crystal, symmetry, case, experiment, functional, result
Mo, "P4₁32, #213", no spin, Mo (Im-3m): density = 10190 kg/m³ (approximate); Mo (phase not stated): cohesive energy = 156 kcal/mol (latent heat of vaporization), r2SCAN, density 9.90 g/cm³; cohesive energy 5.27 eV/atom; states at Fermi level 0.816 per eV per atom
Ni₃Se₄, "Fd3̄m, #227", "double counting: fixed, bands: r2scan, kelvin: 600", "Ni3Se4 (C2/m): band gap = 0 eV (metallic, no gap)", "r2SCAN+DMFT at 600 K with a fixed double counting, paramagnetic", "paramagnet's gap by DMFT 0.0 eV; mass enhancement by DMFT 1.31; electronic heat capacity coefficient γ by DMFT, per formula unit 14.3 mJ/(mol K²); paramagnet's largest lasting local moment along one axis by DMFT 0.14 μB; largest instantaneous local moment along one axis by DMFT 1.11 μB"
Bi, "R3̄m, #166", start: HSE06, -, G0W0 from HSE06 with spin-orbit coupling, margin of the class by G0W0 0.16 eV; inversion energy by G0W0 (negative if inverted) -1.34 eV; lasting inversion energy by G0W0 -0.16 eV
NbMnSi, "Pnma, #62", -, -, r2SCAN, bulk modulus 185 GPa
Mn2FeS3, P4/nmm, -, -, r2SCAN, density 4.16 g/cm³; energy above competing phases 73 meV/atom; cohesive energy 4.19 eV/atom; states at Fermi level 0.37 per eV per atom
NiZnP₂, "Cmcm, #63", "(0 6 1) surface, no spin", -, r2SCAN, surface energy 0.75 J/m²
Mg₃NTe₂, "C2/m, #12", -, -, r2SCAN+rVV10, net magnetic moment 0.00 μB per atom
Hf2Co3IrIn2, Pn-3m, -, -, r2SCAN, net magnetic moment 0.00 μB per atom